DFT results

GGA-PBEsol gives AgCu2InSe4 (I-42m) (on the lattice of AgCd2InSe4) (remark: without LO-TO splitting) a highest zone-center phonon frequency of 157 cm⁻¹.
PET-MAD-S 1.6 (machine-learned potential) predicts that Sr₂Y (R3̄m, rhombohedral) has a volume of 44.2 Å³ per atom.
r²SCAN predicts that ordered Rb₀.₅K₀.₅F (Fm3̄m, cubic) (remark: without LO-TO splitting) has a highest zone-center phonon frequency of 201 cm⁻¹.
PET-OMat-S (machine-learned potential) predicts that CaZn (Pm3̄m, cubic) has a volume of 25.1 Å³ per atom.
r²SCAN gives RbCdSbBr2Cl4 (C2) a formation energy of -1.36 eV per atom.
HSE gives TiV (Pm-3m) (remark: not the ground state; doubtful) a calculated band gap of 0.00 eV.
r2SCAN+D3(BJ)-ATM gives post-perovskite CaSnO₃ (uniaxial strain ε = -1% along [100]) a static dielectric constant of 12.1. In the lab, unstrained CaSnO3 (perovskite, Pnma) shows a static permittivity of 14 (ceramic, 293 K, at 1 MHz).
HSE gives ScAgSn₂ (P4/mmm, tetragonal) (remark: doubtful: it includes the strain energy of another functional's geometry) a formation energy of -0.36 eV per atom.
HSE12 gives PdNi2Al (P4/mmm) (at 7.5 GPa) (remark: doubtful: the cell isn't fully relaxed) a net magnetic moment of 0.23 μB per atom.
r2SCAN+SOC predicts that ordered InP₀.₂₅Sb₀.₇₅ (R3m, rhombohedral) (under biaxial strain of -4.5% in the (0001) plane) has a volume of 30.7 Å³ per atom.
PET-OMAD-S (machine-learned potential) predicts that Ti₆Nb₂PdPt₃ (I4mm, tetragonal) has a formation energy of -0.58 eV per atom.
r²SCAN gives AgNi2VS4 (P-42m) (remark: without LO-TO splitting) a highest zone-center phonon frequency of 441 cm⁻¹.
HSE gives Hf₅Pt₃ (P4̄m2, tetragonal) (uniaxial strain ε = +3% along [001]) a density of states within about 0.2 eV of the Fermi level of 0.537 states/eV per atom, an energy relative to the unstrained cell of 14.31 meV/atom and a uniaxial stress, positive in tension of 7.864 GPa.
HSE predicts that Sn₃PtS₇Te (R3m, rhombohedral) has a calculated band gap of 1.09 eV.
r²SCAN gives SrCa₂I₆ (P6̄, hexagonal) (remark: doubtful) a hole mass (harmonic mean over directions) of 0.986 m_e.
GGA-PBEsol gives Sr₂GeSe₄ (P2₁/m, monoclinic) a lowest optical phonon at the zone centre (negative if imaginary) of -43.88 cm⁻¹.
r²SCAN predicts that BaPd2Sn2 (C2/m) (+2.4% uniaxial strain along [100], other dimensions held) has a lowest optical phonon at the zone centre (negative if imaginary) of 49.86 cm⁻¹.
HSE gives MoRuNiAl (F4̄3m, cubic) (using the TiRuNiAl cell parameters) a calculated band gap of 0.00 eV.
HSE gives KLi₂SbS₄ (I4̄2m, tetragonal) (applied [110]–[001] shear of +1.5%) a calculated band gap of 3.30 eV.
r²SCAN predicts that MgZn₄HgO₆ (C2, monoclinic) (remark: doubtful: the cell and its end members may not have kept one structure) has an energy of mixing from Mg5HgO6 and Zn5HgO6 in the C2/m structure of -0.313 meV/atom.
GGA-PBEsol gives Na₃Sr₃AsSb₂ (P6̄2m, hexagonal) (remark: doubtful) a mean electronic relative permittivity of 9.346 and a long-wavelength refractive index (mean over directions) of 3.057.
GGA-PBEsol predicts that Ag₂Al₂SO₃ (Pc, monoclinic) has a mean electron effective mass of 0.26 electron masses.
r²SCAN gives Cs₂Na₂Mg₄SbAs₃ (I4mm, tetragonal) (under biaxial strain of -3.6% in the (001) plane) (remark: without LO-TO splitting) a highest zone-center phonon frequency of 364 cm⁻¹.
LAK predicts that ordered ZnSe₀.₇₅Te₀.₂₅ (Cm, monoclinic) (remark: doubtful: it includes the strain energy of another functional's geometry) has a formation energy of -0.80 eV per atom.
DFT-LDA gives GeSi2 (P3m1) a volume of 20.8 Å³ per atom.
DFT-LDA predicts that MgSiO3 (R3c) has a calculated smallest direct gap of 5.962 eV. Measurements on MgSiO3 (enstatite, Pbca) find a band gap of 8.8 eV (300 K, normal-incidence specular reflectance).
GGA-PBEsol gives Ti₂AlC (R3m, rhombohedral) a density of states within about 0.2 eV of the Fermi level of 0.352 states/eV per atom, a mean Fermi velocity of 4.129 10⁵ m/s, a Drude plasma energy (mean over directions) of 3.541 eV, a Drude plasma energy (in the basal plane) of 4.205 eV, a Drude plasma energy (along c) of 1.500 eV and a resistivity times mean free path, ρλ (mean over directions) of 18.39 10⁻¹⁶ Ω m².
r²SCAN predicts that CdS (R3m, rhombohedral) has a volume of 25.4 Å³ per atom. Experiment gives CdS (F-43m) a volume of 24.81 Å³/atom (diffraction).
DFT-LDA gives CuSnGe2O6 (R3) a density of states within about 0.2 eV of the Fermi level of 0.250 states/eV per atom.
GGA-PBEsol gives Hf2GaN (R-3m) a density of states within about 0.2 eV of the Fermi level of 0.348 states/eV per atom, a mean Fermi velocity of 5.175 10⁵ m/s, a shear modulus (Hill average) of 91.57 GPa, a Young's modulus (Hill average) of 232.2 GPa, an elastic constant C11 of 307.0 GPa and an elastic constant C12 of 78.04 GPa.
r²SCAN predicts that KTl₂InBr₄ (P2/m, monoclinic) (under biaxial strain of -2.4% in the (100) plane) has a volume of 36.3 Å³ per atom.
GGA-PBEsol predicts that ScRhGa₅ (P4/mmm, tetragonal) has a lowest optical phonon at the zone centre (negative if imaginary) of 91.62 cm⁻¹.